Calculated properties

aragonite CaCO3 [Pnma] by LDA (remark: of the electrons alone, at long wavelengths) -> refractive index (RI) 1.74, birefringence δ 0.179; vs experimental value: refractive index = 1.63 (aragonite, at 589 nm, single value), size of the birefringence = 0.155 (aragonite, at 589 nm, gamma minus alpha)
half-Heusler LiCdP [F-43m] by HSEsol -> formation enthalpy -0.5 eV/atom
colquiriite AlCaF$_6$Li by r2SCAN+D4 -> formation enthalpy -3.9 eV/atom
monoclinic Ba$_2$O$_{18}$Te$_3$V$_4$ [C2/c], at the r²SCAN equilibrium geometry by r2SCAN+DMFT at 600 K, paramagnetic -> calculated E$_{gap}$ 3.4 eV
orthorhombic AsCeRh [Pnma] by AM05 -> elastic tensor component C$_{33}$ 230 GPa, elastic tensor component C$_{44}$ 53.5 GPa, elastic tensor component C$_{66}$ 48.1 GPa
cubic In$_3$La [Pm$\bar{3}$m] by AM05 -> longitudinal sound velocity 3.60 km/s, transverse sound velocity 2.04 km/s, characteristic Debye temperature Θ 227 K; vs experimental value: Debye temperature = 170 K (AuCu3 type, calorimetric, fit to heat capacity over 7-300 K)
monoclinic Eu$_2$O$_6$S [C2/c] by r2SCANh -> total magnetic moment per atom 1.3 Bohr magnetons per atom
orthorhombic Ag$_2$NbP$_2$S$_8$ [Pnma], at the r²SCAN equilibrium geometry by PBE0 -> calculated E$_{gap}$ 3.4 eV
cubic Cu$_3$N by RPBE -> lattice parameter a 3.871 Å; vs experimental value: a = 3.813 Å (anti-ReO3 type)
L21 GaMnNi$_2$ by PBE0 -> lattice parameter a 5.859 Å; vs experimental value: a = 5.82 Å (L2_1 Heusler, austenite, above martensitic transformation, approximate, neutron diffraction)
hexagonal PbRh [P6/mmm] by HSE06 -> mean atomic volume 21 Å³ per atom; vs experimental value: volume = 20.61 Å³/atom (diffraction)
β-GaS [P6$_3$/mmc] by vdW-DF2 -> longitudinal sound velocity 3.68 km/s, transverse sound velocity 2.03 km/s, characteristic Debye temperature Θ 201 K; vs experimental value: Debye temperature = 215 K (hexagonal)
Rb2AgVS4 [Fddd] by vdW-DF-cx -> formation enthalpy -1.0 eV/atom
cubic GeMg$_2$ by vdW-DF2 -> lattice parameter a 6.489 Å; vs experimental value: a = 6.391 Å (fluorite or antifluorite)
BeBr2 [Ibam] by HSEsol -> mean atomic volume 30 Å³ per atom; vs experimental value: volume = 26.77 Å³/atom (diffraction)
triclinic MoO$_4$Zn [P$\bar{1}$] by HSE06 -> calculated direct gap E$_g$^dir 5.37 eV; vs experimental value: optical gap = 3.96 eV (roughly, as the cut-off of a 2 mm thickness, at an unstated temperature, by optical transmission, on a single crystal)
alpha-Zr [P63/mmc] by LDA -> elastic tensor component C$_{33}$ 176 GPa, elastic tensor component C$_{44}$ 18.1 GPa, elastic tensor component C$_{66}$ 38.4 GPa; vs experimental value: C33 = 171.6 GPa (α, single crystal, 73 K), C44 = 32 GPa (hexagonal, single crystal, 293 K), C66 = 43.2 GPa (α, single crystal, 73 K)
cubic CaFe$_4$Sb$_{12}$ [Im$\bar{3}$] by optB86b-vdW -> total magnetic moment per atom 0.1 Bohr magnetons per atom
monoclinic Li$_2$O$_3$Zr [C2/c] by r²SCAN -> lattice parameter a 5.375 Å, beta 112.07 degrees; vs experimental value: a = 5.427, b = 9.031, c = 5.423 Å (powder X-ray diffraction, on the paper's own axes)
rutile O$_2$Ti [P4$_2$/mnm] by HSE06+D3 -> mean atomic volume 10 Å³ per atom; vs experimental value: volume = 10.38 Å³/atom (diffraction)
Sr [Fm-3m] by vdW-DF3-opt2 -> shear modulus of a randomly oriented polycrystal 7.39 GPa, E (polycrystalline average) 18.6 GPa, orientation-averaged Poisson's ratio 0.258, elastic tensor component C$_{11}$ 15.7 GPa, elastic tensor component C$_{12}$ 11.4 GPa, elastic tensor component C$_{13}$ 11.4 GPa; vs experimental value: shear modulus = 6.2 GPa (α (fcc)), Young's modulus = 15.7 GPa (α (A1), 298 K), Poisson's ratio = 0.28 (fcc, polycrystal), C11 = 17 GPa (from measured phonon spectra), C12 = 9.9 GPa (single crystal, 298 K)
C14 Laves phase Cr$_2$Ti by r2SCANh -> total magnetic moment per atom 0.0 Bohr magnetons per atom
rocksalt CeN by OFR2 -> m$_{spin}$(Ce) 0.46 μB
tetragonal PbTe$_3$Tl$_4$ [I4/mcm] by vdW-DF-cx -> formation enthalpy -0.3 eV/atom
InTe [Fm-3m] by rev-vdW-DF2 -> transverse optical phonon frequency at the Γ point 85.0 cm-1
alpha-B$_4$Na$_2$O$_7$ by RPBE -> lattice parameter a 6.711 Å, unit-cell edge length b 8.920 Å, cell parameter along the c axis 10.870 Å, unit-cell parameter α 93.72 degrees, beta 94.05 degrees, lattice angle γ 91.20 degrees
Na2Ti2Sb2O [I4/mmm] by r²SCAN -> energy of cohesion 4.03 eV/atom
delafossite CrO$_2$Pd by r2SCAN+rVV10, Reuss's bound, as under hydrostatic pressure -> K$_0$ 182 GPa
rhombohedral Cl$_3$Re [R$\bar{3}$m] by vdW-DF-cx -> mean atomic volume 26 Å³ per atom; vs experimental value: volume = 26.13 Å³/atom (diffraction)
wolframite-type MgO$_4$W [P2/c] by AM05 -> elastic tensor component C$_{33}$ 275 GPa, elastic tensor component C$_{44}$ 71.6 GPa, elastic tensor component C$_{66}$ 40.3 GPa
MgO [Fm-3m] by r2SCAN0 -> K$_0$ 178 GPa; vs experimental value: bulk modulus = 160.3 GPa (ground-state structure, not zinc-blende)
chalcopyrite-type P$_2$SiZn by vdW-DF-cx -> shear modulus of a randomly oriented polycrystal 54.3 GPa, E (polycrystalline average) 136 GPa, orientation-averaged Poisson's ratio 0.251, elastic tensor component C$_{11}$ 141 GPa, elastic tensor component C$_{12}$ 63.4 GPa, elastic tensor component C$_{13}$ 67.8 GPa